First-principles data

1. Sr2HfAlO6 (Fm-3m): LDA theoretical band gap Eg 0.00 eV
2. tetragonal Ca-Zn-La compound Ca2Zn3La (P4/mmm): SevenNet-0 (machine-learned potential) elastic constant C44 19.19 GPa, Poisson's ratio νH in the Hill approximation 0.298, polycrystalline longitudinal sound velocity 3.756 km s⁻¹, transverse elastic wave velocity in the polycrystal 2.016 km s⁻¹, θD from elastic constants 227.4 K
3. Nb2RuN (P-6m2): HSEsol volume 13.0 Å3/atom
4. K5AuO2Se (P4/mmm): PBEsol volume 27.7 Å3/atom
5. monoclinic Ge2P3N (P2_1): r2SCAN ΔHf 0.18 eV per atom
6. BaHSCl (P63mc): PBEsol volume 24.9 Å3/atom
7. trigonal Mg-Au-Zn-Al compound MgAu2ZnAl (P3m1): PET-MAD-S 1.6 (machine-learned potential) (remark: without LO-TO splitting) highest optical phonon frequency at Γ 312 cm^-1
8. monoclinic CdZn2Ge3As6 (C2): optB88-vdW near-Fermi-level density of states (DOS, window half-width ≈ 0.4 eV) 0.168 states/eV per atom, ΔH_mix relative to ZnGeAs2 (P-4m2) and CdGeAs2 (P-4m2) 4.325 meV/atom
9. Ni4In5Sn3 (P-43m): OFR2 (remark: doubtful: the k-mesh, or the interpolation on it, may be too coarse) near-Fermi-level density of states (DOS, window half-width ≈ 0.4 eV) 0.452 states/eV per atom
10. orthorhombic zirconium orthogermanate (Cmmm), -0.75% uniaxial strain along [100]: rigid-ion Morse (force field) volume 11.0 Å3/atom [observed: unstrained ZrGeO4 (I41/a): volume = 10.41 Å³/atom (diffraction)]
11. tetragonal calcium iron silicide CaFe2Si2 (I4/mmm), +2% uniaxial strain along [100]: HSE12 (remark: doubtful) elastic strain energy 2.813 meV/atom, σ_uniaxial (tensile > 0) 2.678 GPa
12. orthorhombic Li2H6SO3 (Amm2): SevenNet-0+D3(BJ) (machine-learned potential) highest zone-center phonon frequency of the computed cell 3556 cm^-1
13. trigonal Ga2Ag2STe3 (P3m1): r²SCAN+D3(BJ) ΔHf -0.09 eV per atom
14. cubic Ge5Sb3 (Pm-3m): vdW-DF ΔHf 0.24 eV per atom
15. tetragonal Mo-Pt compound MoPt4 (I4/m), +1% biaxial strain in the (001) plane, other dimensions held: r2SCAN (remark: without LO-TO splitting) highest optical phonon frequency at Γ 162 cm^-1
16. trigonal GaIn5As2Sb4 (P3m1): HISS+SOC (remark: doubtful: so small a gap may close between the k-points) theoretical band gap Eg 0.09 eV
17. triclinic Ga2ZnS2Te2 (P1): r²SCAN+D3(BJ)-ATM average high-frequency dielectric constant 7.314, n_avg (long-wavelength limit, mean over directions) 2.704
18. BaSrCu2S2F2 (P4mm): BEEF-vdW hole eff. mass (directional harmonic avg.) 1.126 m_e, arithmetic mean of the Voigt and Reuss shear moduli 27.22 GPa, VRH-averaged elastic modulus E 70.34 GPa, elastic constant C11 102.3 GPa, elastic constant C12 27.19 GPa
19. cubic Zr-Pd-Mg compound ZrPd2Mg (Fm-3m): PBEsol ΔHf -0.69 eV per atom
20. ZnIn2SnP4 (I-42m): PBEsol elastic constant C33 102.4 GPa, elastic constant C44 47.66 GPa, Poisson's ratio νH in the Hill approximation 0.280, polycrystalline longitudinal sound velocity 5.003 km s⁻¹, transverse elastic wave velocity in the polycrystal 2.765 km s⁻¹, θD from elastic constants 318.8 K
21. rhombohedral KCsBrI (R3m): PBEsol+D3 bulk modulus B 16 GPa
22. tetragonal beryllium zinc selenide Be4ZnSe5 (I-4m2): SevenNet-l3i5 (machine-learned potential) ΔHf -0.78 eV per atom
23. tetragonal Hf-Zr-Ru compound HfZr2Ru3 (P4/mmm), -4.5% uniaxial strain along [001], other dimensions held: r2SCAN near-Fermi-level density of states (DOS, window half-width ≈ 0.2 eV) 0.272 states/eV per atom, elastic strain energy 44.81 meV/atom, σ_uniaxial (tensile > 0) -19.06 GPa
24. rhombohedral cadmium magnesium sulfide Cd4MgS5 (R3m): PBEsol elastic constant C13 42.82 GPa, elastic constant C33 94.99 GPa, elastic constant C44 15.32 GPa, Poisson's ratio νH in the Hill approximation 0.367, polycrystalline longitudinal sound velocity 4.400 km s⁻¹, transverse elastic wave velocity in the polycrystal 2.018 km s⁻¹
25. tetragonal Ru-Pd compound RuPd (P4/nmm): HSE06 theoretical band gap Eg 0.00 eV
26. In3Ga2B2P7 (R3m): Hartree-Fock volume 21.0 Å3/atom
27. orthorhombic Zr-Fe-Co compound ZrFe3Co2 (Imm2): r²SCAN+rVV10 net magnetic moment μ 1.76 μB per atom
28. tetragonal potassium calcium arsenide KCaAs (P4/nmm): MS1 volume 34.2 Å3/atom
29. monoclinic Al2Li2SeTe3 (C2): TASK (remark: doubtful) hole eff. mass (directional harmonic avg.) 0.613 m_e
30. PbSiO4 (P2221): PBEsol ΔHf -1.68 eV per atom
31. orthorhombic Hg4MgSTe4 (Imm2), -1% uniaxial strain along [001]: HSE06 theoretical band gap Eg 0.33 eV
32. tetragonal Ti-Fe compound Ti4Fe (I4/m), at 6 GPa: r2SCAN relative change in volume ΔV/V0 -4.032 %